[QSGW] rocksalt RbCl (space group Fm-3m, no. 225), geometry optimized at the r²SCAN+rVV10 level: calculated band gap = 9.60 eV; vs experimental value: band gap = 8.3 eV
[r2SCAN0] BaFeF4 (space group Cmc2_1, no. 36): calculated band gap = 5.03 eV
[revPBE+D3] K2Sn2S5 (space group C2/c, no. 15): calculated band gap = 1.57 eV; vs experimental value: band gap = 2.36 eV (monoclinic)
[PBE0] berndtite (SnS2) (space group P-3m1, no. 164), geometry optimized at the r²SCAN+rVV10 level: calculated band gap = 3.02 eV; vs experimental value: band gap = 2.1 eV (n-type)
[HSEsol] HgSO4 (space group Pmn21): calculated band gap = 3.29 eV; vs experimental value: band gap = 4.13 eV (298 K, UV-Vis-NIR transmittance)
[HSE] P-phase NaNbO3 (space group Pbcm, no. 57), at the r2SCAN geometry: calculated band gap = 3.87 eV; vs experimental value: band gap = 3.4 eV (photoconductivity)
[LC-ωPBE] Na2Te (space group Fm-3m, no. 225), geometry optimized at the r²SCAN+rVV10 level: calculated band gap = 7.33 eV
[DD-RSH-CAM] B6P (space group R-3m, no. 166), at the r2SCAN geometry: calculated band gap = 3.36 eV; vs experimental value: band gap = 3.3 eV (boron carbide type, 300 K, indirect, E perpendicular to c, optical absorption)